Ti2WRu3 in P4/mmm; GGA-PBE; electronic density of states near the Fermi level (within about 0.2 eV): 0.667 states/eV per atom
Hf2TiZrN4 in I-4m2, on the lattice of Hf2TiNbN4; RPBE; electronic density of states near the Fermi level (within about 0.2 eV): 0.357 states/eV per atom
C2TaZr in P-6m2, hexagonal; GGA-PBEsol; electronic density of states near the Fermi level (within about 0.2 eV): 0.704 states/eV per atom; mean carrier speed at the Fermi energy: 3.167 10⁵ m/s; polarization-averaged intraband plasma energy: 4.289 eV; in-plane Drude plasma frequency: 4.316 eV; unscreened plasma frequency along c: 4.236 eV; ⟨ρλ⟩ (orientational average): 9.391 10⁻¹⁶ Ω m²
LaPd2 in P6/mmm, hexagonal; LDA (VWN); electronic density of states near the Fermi level (within about 0.2 eV): 0.623 states/eV per atom; mean carrier speed at the Fermi energy: 4.164 10⁵ m/s
C54 TiSi2 in Fddd; GGA-PBEsol; electronic density of states near the Fermi level (within about 0.2 eV): 0.363 states/eV per atom; polarization-averaged intraband plasma energy: 5.167 eV; ⟨ρλ⟩ (orientational average): 12.07 10⁻¹⁶ Ω m² [measured: plasma energy = 4.2 eV (optical)]
Cu2Sb2Sr in P-3m1, trigonal; GGA-PBE; electronic density of states near the Fermi level (within about 0.2 eV): 0.482 states/eV per atom
B2 YZn; rVV10; electronic density of states near the Fermi level (within about 0.2 eV): 1.170 states/eV per atom; mean carrier speed at the Fermi energy: 2.941 10⁵ m/s; polarization-averaged intraband plasma energy: 4.163 eV; ⟨ρλ⟩ (orientational average): 10.38 10⁻¹⁶ Ω m²
W2Mo in P-3m1; GGA-PBE; electronic density of states near the Fermi level (within about 0.2 eV): 0.503 states/eV per atom; mean carrier speed at the Fermi energy: 7.685 10⁵ m/s; polarization-averaged intraband plasma energy: 7.746 eV; in-plane Drude plasma frequency: 7.686 eV; unscreened plasma frequency along c: 7.864 eV; ⟨ρλ⟩ (orientational average): 7.577 10⁻¹⁶ Ω m²
Ti3AlGe in Pm-3m; r²SCAN; electronic density of states near the Fermi level (within about 0.2 eV): 0.874 states/eV per atom; Hill shear modulus: 42.92 GPa; isotropic Young's modulus in the Voigt–Reuss–Hill (VRH) scheme: 112.2 GPa; elastic stiffness constant C11: 267.5 GPa; elastic stiffness constant C12: 11.11 GPa; elastic stiffness constant C44: 16.18 GPa
Ir2GeSi in Fm-3m; GGA-PBE; electronic density of states near the Fermi level (within about 0.2 eV): 1.160 states/eV per atom; mean carrier speed at the Fermi energy: 3.194 10⁵ m/s; largest local magnetic moment (spin contribution): 0.000 μ_B
Cu in Fm-3m, at 3 GPa; revPBE; electronic density of states near the Fermi level (within about 0.2 eV): 0.284 states/eV per atom; mean carrier speed at the Fermi energy: 11.38 10⁵ m/s
AlCu2Ni in F-43m, cubic; GGA-PBEsol; electronic density of states near the Fermi level (within about 0.2 eV): 0.398 states/eV per atom; mean carrier speed at the Fermi energy: 8.105 10⁵ m/s; Hill shear modulus: 40.95 GPa; isotropic Young's modulus in the Voigt–Reuss–Hill (VRH) scheme: 113.7 GPa; elastic stiffness constant C11: 172.3 GPa; elastic stiffness constant C12: 167.5 GPa
Ga6Y in Pm-3m, cubic; GGA-PBEsol (remark: doubtful); electronic density of states near the Fermi level (within about 0.2 eV): 0.581 states/eV per atom
TiP-type zirconium monoarsenide in P63/mmc, hexagonal, +2% (0001) biaxial strain; LDA; electronic density of states near the Fermi level (within about 0.2 eV): 0.336 states/eV per atom
CN3Ti4 in Pm-3m, cubic; GGA-PBE; electronic density of states near the Fermi level (within about 0.2 eV): 0.352 states/eV per atom
NiSi2 (nickel disilicide) in Fm-3m, cubic; r²SCAN; electronic density of states near the Fermi level (within about 0.2 eV): 0.271 states/eV per atom; mean carrier speed at the Fermi energy: 6.652 10⁵ m/s; polarization-averaged intraband plasma energy: 5.314 eV; ⟨ρλ⟩ (orientational average): 13.94 10⁻¹⁶ Ω m² [measured: plasma energy = 4.6 eV]